Calculated properties

Compound & Space group & System & Theory & Remark & V/N [Å3/atom] & experiment \\
\hline
monoclinic CBr$_4$ & - & - & HSE06+D3(BJ) & - & 29 & volume = 31.88 Å³/atom (diffraction) \\
Co3Pt2 & P-3m1 & - & PBEsol & - & 13 & - \\
YRh$_6$Ge$_4$ & P$\bar{6}$m2 & - & SevenNet-0 (machine-learned potential) & - & 16 & - \\
Hf$_2$ZrTiN$_4$ & C2/m & - & PET-MAD-S 1.6 (machine-learned potential) & - & 11 & - \\
Ba$_8$Sn$_3$GeP$_8$ & P1 & biaxial ε$_∥$ = -2.4%, (001) plane & r2SCAN & - & 31 & - \\
La$_4$Ag$_5$Au & Amm2 & - & optPBE-vdW & - & 27 & - \\
NiWO4 & P2/c & -1% biaxial strain in the (010) plane & r2SCAN & - & 11 & unstrained NiWO4 (P2/c): volume = 10.65 Å³/atom (diffraction) \\
Be$_8$HfTa$_3$ & Fmmm & - & r2SCAN+SOC & - & 12 & - \\
Pb$_2$SiGe$_2$ & Cm & -1% [100] uniaxial strain & PBEsol & - & 28 & - \\
SrCaMg$_2$Ag$_4$ & Pmm2 & biaxial ε$_∥$ = +2.4%, (010) plane & r2SCAN & - & 25 & - \\
TlSe-type InGaSe2 & I4/mcm & at 2 GPa & N12 & - & 24 & - \\
Pb5ZnSe6 & C2/m & - & PET-OMAD-S (machine-learned potential) & - & 27 & - \\
Ba2SrLu4O9 & R32 & at 10 GPa & PET-OMat-S (machine-learned potential) & - & 15 & - \\
Ag$_2$InBi$_3$ & Amm2 & biaxial ε$_∥$ = +1%, (001) plane & r2SCAN & - & 27 & - \\
InAl3S4 & P63mc & +3% biaxial strain in the (0001) plane & r2SCAN+D3(BJ) & - & 24 & - \\
ScHfLuTi$_5$ & Amm2 & - & r2SCAN & - & 20 & - \\
C$_6$H$_5$NO$_2$ & P$\bar{1}$ & at p = 2 GPa & HSE06+D3 & doubtful: two programs disagree under rVV10 & 9 & C6H5NO2 (P-1) at ambient pressure: volume = 9.83 Å³/atom (293 K, diffraction) \\
CoNi$_2$Cu$_5$ & C2/m & - & PBEsol & - & 11 & - \\
Zr$_8$Cu$_2$AsP & P4/m & at p = 5 GPa & PBEsol & - & 18 & - \\
Ta$_3$TiMn$_8$W$_4$ & Pm$\bar{3}$m & - & PBEsol & - & 13 & - \\
YCu$_2$AlGa & I4mm & at p = 15 GPa & SevenNet-l3i5 (machine-learned potential) & - & 15 & - \\
MgPdNiIn & F$\bar{4}$3m & - & r2SCAN & - & 16 & - \\
Pt$_3$Ni$_4$Sn & C2/m & - & PBEsol & - & 13 & - \\
Hf$_2$Sn & I4/mcm & - & r2SCAN & - & 22 & - \\
In3Al2N4Sb & R3m & - & r2SCAN & - & 17 & - \\
Na$_2$ZnSnSe$_4$ & Fmm2 & - & PBEsol & - & 23 & - \\
PbCu3InS4 & Ama2 & - & PET-OMat-S (machine-learned potential) & - & 21 & - \\
HgZn$_4$SeTe$_4$ & Cm & - & HSE06 & - & 29 & - \\
CrMoB$_4$ & P6/mmm & - & HSE06 & doubtful & 8 & - \\
Pt$_3$O$_8$ & R$\bar{3}$ & biaxial ε$_∥$ = +2%, (0001) plane & LDA & - & 10 & - \\
ScIn$_2$Ga$_2$N$_5$ & Imm2 & - & PBEsol & - & 14 & - \\
RbLiCuP & P2$_1$/m & - & r2SCAN & - & 24 & - \\